First-principles data

Task: estimate the DFT-PBEsol result for the (11-20) As3Mg2Sn2 surface (R3m) (t_film = 4.1 Å).
Answer: electron work function 4.67 eV

Q: What does DFT (LDA) give for the (0001) La3Sc surface (P6_3/mmc) (t_film = 5.7 Å)?
A: The electron work function is 3.64 eV.

Task: estimate the rSCAN result for the (010) Al4NiTi surface (Amm2) (t_film = 3.9 Å).
Answer: electron work function 4.38 eV

Q: What does DFT-PBE give for the (10-10) surface of Re2C (P63/mmc) (9.9 Å film)?
A: The electron work function is 5.02 eV.

Task: estimate the RPBE result for the (111) Co3Mn surface (Pm-3m) (t_film = 3.9 Å) (remark: doubtful).
Answer: electron work function 5.01 eV

Q: What does DFT-PBE give for the (0001) hexagonal close-packed Ti surface (t_film = 9.3 Å)?
A: The electron work function is 4.44 eV.
As measured, it has a work function of 4.45 eV (hcp, (0001) face).

Task: estimate the PBE+D3(BJ) result for a 2D form of CuO2Sn (P4mm) (1L).
Answer: electron work function 5.06 eV

Task: estimate the DFT-PBE result for a film, in (100) orientation, of Ga3Zr (thickness t ≈ 10 Å).
Answer: electron work function 4.17 eV

Q: What does DFT-HSE06 give for a 2D form of BiClTe (P6_3mc) (4 ML) (remark: doubtful: the step to a band edge, which was taken from another method's bands, may not hold here)?
A: The electron work function is 3.87 eV.
As measured, BiClTe (P63mc) has a work function of 4.5 eV ((001) face, 300 K, secondary photoelectron cutoff).

Task: estimate the DFT-PBEsol result for the (100) AsCr2Sb surface (Pmn2_1) (t_film = 3.6 Å).
Answer: electron work function 4.94 eV

Q: What does DFT-PBE give for a sheet of NbSSe (remark: doubtful)?
A: The electron work function is 4.77 eV.

Task: estimate the DFT-PBEsol result for the (10-10) AlNi surface (R-3m) (t_film = 5.5 Å).
Answer: electron work function 4.43 eV
When AlNi (CsCl structure (B2), Pm-3m) is measured, the work function is 4.81 eV ((110) face, photoemission low-energy cutoff).

Task: estimate the DFT-r2SCAN result for the (11-20) MoN4Nb2Ti surface (P-6m2) (t_film = 4.4 Å).
Answer: electron work function 3.46 eV

Q: What does DFT-PBEsol give for the (100) Co2NiPt3 surface (C2/m) (t_film = 13.1 Å)?
A: The electron work function is 5.48 eV.

Q: What does DFT-PBE give for the (100) O4PtRu surface (Cmmm) (t_film = 6.4 Å)?
A: The electron work function is 6.27 eV.

Task: estimate the RPBE result for the (11-20) AgAlCu surface (P3m1) (t_film = 5.6 Å).
Answer: electron work function 3.93 eV

Q: What does revPBE give for the (11-20) CSnTeZn surface (R3m) (t_film = 5.7 Å)?
A: The electron work function is 4.38 eV.

Task: estimate the DFT-r2SCAN result for the (101) CoSn2 surface (I4/mcm) (t_film = 4.1 Å).
Answer: electron work function 4.49 eV

Q: What does DFT (LDA) give for the (0001) CoNi2 surface (P-3m1) (t_film = 18.0 Å)?
A: The electron work function is 5.28 eV.

Task: estimate the DFT-r2SCAN result for the (100) surface of Pd2GeSi (Pmn21) (3.5 Å film).
Answer: electron work function 4.87 eV

Q: What does DFT-PBEsol give for the (010) Si4TiV surface (Amm2) (t_film = 6.9 Å)?
A: The electron work function is 4.56 eV.

Q: What does DFT-PBE give for the (100) FeB-type HfSi surface (t_film = 6.9 Å)?
A: The electron work function is 2.90 eV.

Task: estimate the DFT-PBEsol result for the (010) orthorhombic GePd surface (t_film = 7.1 Å).
Answer: electron work function 4.53 eV

Q: What does DFT-r2SCAN give for the (110) surface of Fe3Co2Al (P4/mmm) (5.9 Å film)?
A: The electron work function is 4.76 eV.

Q: What does RPBE+D3 give for a sheet of InSbTe3 (R3m) (3 layers) (remark: doubtful)?
A: The electron work function is 5.04 eV.

Q: What does DFT (LDA) give for a sheet of TaSnS4 (P2/m) (2 layers)?
A: The electron work function is 5.80 eV.

Task: estimate the DFT (LDA) result for the (010) MoNb surface (Cmmm) (t_film = 9.1 Å).
Answer: electron work function 4.73 eV

Task: estimate the DFT-PBEsol result for a 2D form of Nb2PdS3Se3 (remark: doubtful).
Answer: electron work function 5.42 eV

Task: estimate the DFT-PBEsol result for the (11-20) CoRh surface (R-3m) (t_film = 7.8 Å).
Answer: electron work function 4.48 eV

Task: estimate the DFT-PBEsol result for the (110) V2W3 surface (C2/m) (t_film = 8.2 Å).
Answer: electron work function 4.51 eV

Q: What does DFT-PBEsol give for the (10-10) surface of AgAl (R-3m) (5.9 Å film)?
A: The electron work function is 4.36 eV.

Task: estimate the DFT (LDA) result for the (100) surface of WMo (Cmmm) (4.7 Å film).
Answer: electron work function 3.89 eV